Computed values

Calculations on C12H8AuN5O3 in C2 (+0.75% biaxial strain in the (001) plane) with rVV10 yield a V/N of 11 Å3/atom.
Calculations on Ge2Sb2Te3S2 in Cm with DFT-LDA yield a V/N of 27 Å3/atom.
Calculations on Ruddlesden-Popper Ca3Ti2O7 (under 10 GPa pressure) with r²SCAN yield a V/N of 11 Å3/atom.
With MACE-MPA-0 (machine-learned potential), we obtain for BaLuCuFeO5 in P4mm (remark: not the ground state) a V/N of 13 Å3/atom. Experiment gives it a volume of 12.58 Å³/atom (diffraction).
With r²SCAN, we obtain for Hf3NbN4 in Fmmm a V/N of 11 Å3/atom.
With vdW-DF-cx, we obtain for Zn3N2 (zinc nitride) in R-3c a V/N of 11 Å3/atom.
Calculations on Ti4CoNiAl5 in Pm with HSE yield a V/N of 15 Å3/atom.
With GGA-PBEsol, we obtain for CsKAs3 in Fmmm a V/N of 35 Å3/atom.
Calculations on Mn6CoNi in P-6m2 with MEAM (force field) yield a V/N of 12 Å3/atom.
Calculations on Fe2CoMn3 in P2/m with optPBE-vdW (remark: not the ground state; doubtful) yield a V/N of 11 Å3/atom.
Calculations on ZnIn2SnN4 in Pm with HISS yield a V/N of 14 Å3/atom.
Calculations on Co3CuAl4 in P4/mmm (-1.2% uniaxial strain along [100]) with MACE-MPA-0 (machine-learned potential) yield a V/N of 12 Å3/atom.
Calculations on LiO2Cl in P4_2/ncm with r2SCAN+D3(BJ) yield a V/N of 14 Å3/atom. As measured, it has a volume of 14.35 Å³/atom (293 K, diffraction).
With r²SCAN, we obtain for NiBeZn2S4 in I-42m a V/N of 18 Å3/atom.
With GGA-PBEsol, we obtain for Fe2CoNiGe8 in Immm (under biaxial strain of +0.8% in the (010) plane) a V/N of 17 Å3/atom.
Calculations on Au8Zn2In in C2/m with HSE yield a V/N of 17 Å3/atom.
Calculations on V5Mo3 in P4/mmm with OFR2 yield a V/N of 14 Å3/atom.
With PET-MAD-S 1.6+D3(BJ) (machine-learned potential), we obtain for Be2Zn3S5 in R3m a V/N of 17 Å3/atom.
With r2SCAN+D3(BJ), we obtain for C10H18Br2N4S2Sn in P-1 (at 1 GPa) a V/N of 10 Å3/atom. When C10H18Br2N4S2Sn (P-1) at ambient pressure is measured, the volume is 11.75 Å³/atom (293 K, diffraction).
With rVV10, we obtain for C14N2H6SeS in P1 (under 6 GPa pressure) (remark: doubtful: the cell isn't fully relaxed) a V/N of 9 Å3/atom.
Calculations on AgBC4N4 (silver tetracyanoborate) in P-43m with GGA-PBEsol yield a V/N of 18 Å3/atom.
Calculations on Ti2TaMoCo12 in Fmm2 with GGA-PBEsol yield a V/N of 11 Å3/atom.
Calculations on BeZnSe2 in Cc with HSE yield a V/N of 20 Å3/atom.
With PET-OMat-S (machine-learned potential), we obtain for TiFe4Zn in F-43m (under biaxial strain of +1.6% in the (110) plane) a V/N of 13 Å3/atom.